Q: What does Stillinger-Weber (force field) give for rhombohedral Zn$_{4}$HgSSe$_{4}$ (space group R3m, no. 160) (biaxially strained by +1% in the (10$\bar{1}$0) plane, cell otherwise fixed) (remark: without LO-TO splitting)?
A: The highest Γ-point phonon frequency is 424 cm^-1.

Task: estimate the SCAN result for BaBe2As2 (space group I4/mmm).
Answer: directionally averaged hole effective mass (harmonic mean) 0.180 m_e

Q: What does HSE06+D3(BJ) give for tetragonal BiOBr (space group P4/nmm)?
A: The largest normal-mode wavenumber at the simulation cell's Brillouin-zone center is 500.2 cm^-1.

Measurements on GaN (F-43m) at ambient pressure find a highest zone-centre phonon of 552 cm⁻¹.
Q: What does r²SCAN give for zinc-blende GaN (space group F-43m) (at 4 GPa) (remark: without LO-TO splitting)?
A: The highest Γ-point phonon frequency is 566 cm^-1.

Q: What does r2SCAN+SOC give for trigonal Cu$_{9}$Au$_{2}$Pt (space group P$\bar{3}$m1, no. 164)?
A: The formation energy from the elements is -0.1 eV/atom.

Q: What does r2SCAN+rVV10 give for trigonal ordered WS$_{0.25}$Te$_{1.75}$ (space group P3m1, no. 156)?
A: The B$_{0}$ is 43 GPa.

Q: What does PET-MAD-S 1.6 (machine-learned potential) give for CsKAuAs (space group Ama2)?
A: The volume is 34 Å^3/atom.

Task: estimate the vdW-DF2 result for tetragonal RuCs$_{2}$Br$_{2}$Cl$_{4}$ (space group I4/mmm, no. 139).
Answer: density of states within about 0.4 eV of the Fermi energy 0.466 states/eV per atom, degree of spin polarisation around E$_{F}$ -92.35 %, largest normal-mode wavenumber at the simulation cell's Brillouin-zone center 277.7 cm^-1 and largest local spin magnetic moment μ$_{spin}$ 1.440 μ_B

Q: What does PBEsol give for cubic GaAuZr (space group F$\bar{4}$3m, no. 216)?
A: The volume is 20 Å^3/atom.

Q: What does r2SCAN+rVV10 give for rhombohedral In$_{4}$Au$_{2}$Cu (space group R$\bar{3}$m, no. 166)?
A: The density of states within about 0.2 eV of the Fermi energy is 0.363 states/eV per atom.

Q: What does r2SCAN+D3(BJ) give for tetragonal Rh$_{2}$LaSi$_{2}$N (space group I4/mmm, no. 139)?
A: The volume is 16 Å^3/atom.

When unstrained HgS (P3221) is measured, the band gap is 2.0 eV.
Q: What does r2SCAN+D4+SOC give for cinnabar (mercury(II) sulfide) (biaxially strained by +1.6% in the (11$\bar{2}$0) plane)?
A: The theoretical minimum vertical band gap is 1.974 eV.

Task: estimate the MACE-MPA-0 (machine-learned potential) result for monoclinic BiRh$_{2}$Fe$_{2}$Ba$_{2}$As$_{3}$ (space group C2, no. 5) (remark: doubtful: it relaxed to a cell whose proportions differ from the given one's by over 8%).
Answer: formation energy from the elements -0.5 eV/atom

Q: What does r2SCAN-L give for YNi3Ga2 (space group Cmmm) (remark: doubtful: it includes the strain energy of another functional's geometry)?
A: The formation energy from the elements is -0.5 eV/atom.

Q: What does r²SCAN give for trigonal InLiKCsCl$_{6}$ (space group P3m1, no. 156)?
A: The density is 2.990 g/cm^3, the mean distance to the closest neighbouring atom is 2.718 Å, the cell length a is 7.211 Å, the cell parameter along the c axis is 6.247 Å, the average distance between Cs and its 12 nearest neighbours is 3.700 Å and the average distance between K and its 12 nearest neighbours is 3.717 Å.

Q: What does HISS+SOC give for orthorhombic TiHf$_{2}$Sc$_{6}$Mg$_{3}$ (space group Cmmm, no. 65)?
A: The theoretical bandgap is 0.0 eV.